Calculated properties

Formula; Space group; System; Theory; Remark; Result; experimental value
LuMn2Al5; I4/mmm; -; PBEsol; -; "density of states N(E) averaged over approximately EF ± 0.4 eV 0.436 states/eV per atom; maximum atom-resolved spin moment 2.201 μ_B"; -
MoSe2 (molybdenum(IV) selenide); P-6m2; -; rev-vdW-DF2; -; volume per atom 21.1 Å^3/atom; -
Cs2PoI6; Fm-3m; +4.5% equibiaxial strain in (110); PET-MAD-S 1.6 (machine-learned potential); -; volume per atom 50.7 Å^3/atom; unstrained Cs2PoI6 (Fm-3m): volume 45.52 Å³/atom (diffraction)
Ni4CuSn; C2/m; -; PBEsol; -; "cell length a 8.072 Å; b-axis length 3.587 Å; unit-cell parameter c 5.215 Å; density 9.666 g/cm3; nearest-neighbor distance averaged over all atoms 2.493 Å; interaxial angle β in the conventional cell 108.4 deg"; -
Ni2AgSn; Ama2; 8 GPa; HSE06; -; calculated bandgap 0.00 eV; -
NiPd2Fe; P4/mmm; -; HSE03; -; "density of states N(E) averaged over approximately EF ± 0.2 eV 0.525 states/eV per atom; spin polarisation near the Fermi level -57.78 %; maximum atom-resolved spin moment 3.691 μ_B"; -
Ba2Au3Se2Te2; I4/mmm; -; HSE06; -; calculated bandgap 0.00 eV; -
PuSn; Fm-3m; -; HSE06; not the ground state; total magnetic moment per atom 2.97 μB per atom; -
L12 TiNi3; -; -; HSE12s; doubtful: it includes the strain energy of another functional's geometry; energy difference ΔE with respect to the P63/mmc phase 20.80 meV atom⁻¹; -
Pt2ZnGa2; P-3m1; -; PBEsol; -; formation energy -0.57 eV per atom; -
Pt2Ag5Au5; Pmmm; -2% uniaxial deformation along [010]; PBEsol; -; "density of states N(E) averaged over approximately EF ± 0.4 eV 0.383 states/eV per atom; uniaxial stress (+ tensile, − compressive) -1.554 GPa"; -
Mg2Zn3Se2O3; P1; -; r2SCAN; -; hole effective mass (harmonic mean over directions) 1.850 m_0; -
gittinsite (CaZrSi2O7); -; -; GW (G0W0 from HSE06); -; calculated direct band gap 7.895 eV; -
ZnO (zinc monoxide); P3m1; biaxially strained by +3.6% in the (0001) plane, cell otherwise fixed; BLYP; -; "hole effective mass (harmonic mean over directions) 0.462 m_0; energy relative to the unstrained structure 31.10 meV atom⁻¹; average in-plane normal stress (+ tensile, − compressive) 9.983 GPa"; unstrained ZnO (wurtzite, P63mc): hole mass 0.59 m_e (single value)
CaTiBr6; R-3; -; HLE17; -; calculated direct band gap 1.465 eV; -
Pd2Co3Pt2Ni; I-4m2; on the lattice of Fe2Co3Pt2Ni; PBEsol; -; calculated bandgap 0.00 eV; -
ordered LiAlSe0.5S1.5; Fmm2; P1 chemical order, 67% hetero-pairs; HSE06; -; volume per atom 20.2 Å^3/atom; -
Ba2CaCu2Tl2O8; I4/mmm; 12 GPa; PBEsol+DMFT; -; "largest lasting magnetic moment of any d shell in the paramagnetic regime 0.105 μ_B; instantaneous d-shell moment (maximum over sites) 0.715 μ_B; quasiparticle mass enhancement factor m*/mb 1.339"; -
Rb2Li2RhO4; C2/m; on the lattice of K2Li2RhO4; PBEsol+DMFT; -; "largest lasting magnetic moment of any d shell in the paramagnetic regime 0.717 μ_B; instantaneous d-shell moment (maximum over sites) 1.404 μ_B"; -
SrTiF6 (strontium fluorotitanate); R-3m; -; PBEsol; -; "density 4.029 g/cm3; nearest-neighbor distance averaged over all atoms 1.966 Å; cell length a 7.145 Å; unit-cell parameter c 6.977 Å; mean bond length between the Ti site and its 6 nearest neighbours 1.870 Å"; -
ordered Ga0.5Al1.5NAs; Cm; -1.5% equibiaxial strain in (010); r2SCAN; -; "distance from nitrogen to the furthest atom in its first coordination sphere 2.034 Å; (010) out-of-plane strain 0.991 %"; -
C10H24P2O4; C2/m; -2% uniaxial deformation along [001]; rVV10; -; "energy relative to the unstrained structure -0.139 meV atom⁻¹; uniaxial stress (+ tensile, − compressive) 0.190 GPa"; -
ordered MnPt5As0.5P0.5; I4/mmm; ferromagnetic; rMS-RPBEl; doubtful: it includes the strain energy of another functional's geometry; formation energy -0.44 eV per atom; -
MnRu2PdCo2; P4mm; on the lattice of MnFe2PdCo2; r2SCAN+rVV10; doubtful: it relaxed to a cell whose proportions differ from the given one's by over 8%; "density of states N(E) averaged over approximately EF ± 0.2 eV 0.968 states/eV per atom; spin polarisation near the Fermi level 6.30 %; maximum atom-resolved spin moment 3.750 μ_B; orbital magnetic moment of the most magnetic element 0.012 μ_B"; -
C2H6Br5SeTa; Cmc21; -0.8% equibiaxial strain in (100); HSE06+D3(BJ); doubtful; electron effective mass 3.23 m_0; -
WRuCu; I4mm; +2% equibiaxial strain in (110); HSE06; -; calculated bandgap 0.00 eV; -
RuBiO3; Pm-3m; -; r2SCAN; -; "density 9.659 g/cm3; nearest-neighbor distance averaged over all atoms 2.138 Å; cell length a 3.948 Å; mean bond length between the Ru site and its 6 nearest neighbours 1.974 Å"; -
Pb4SnS5; R-3m; strained +6.75% in shear between [11-20] and [1-100]; SOGGA; -; "energy relative to the unstrained structure 12.72 meV atom⁻¹; shearing stress (τ) 2.390 GPa"; -
Ca3CrO6; R3; -; PBEsol; -; median energy of optical transitions 2.339 eV; -
Mg4STe3; P3m1; -; HSE06; -; calculated direct band gap 2.704 eV; -
LuRu; Pm-3m; on the lattice of ScRu; PBEsol; -; "density of states N(E) averaged over approximately EF ± 0.2 eV 0.864 states/eV per atom; Fermi velocity averaged over the Fermi surface 5.628 10⁵ m/s; arithmetic mean of the Voigt and Reuss shear moduli 85.66 GPa; polycrystalline Young's modulus (Hill) 227.8 GPa; single-crystal elastic constant C11 346.8 GPa; single-crystal elastic constant C12 160.6 GPa"; -
NbMoCo; I4mm; -; PBEsol; -; "density 9.664 g/cm3; nearest-neighbor distance averaged over all atoms 2.591 Å; cell length a 2.675 Å; unit-cell parameter c 11.90 Å; mean bond length between the Nb site and its 11 nearest neighbours 2.768 Å"; -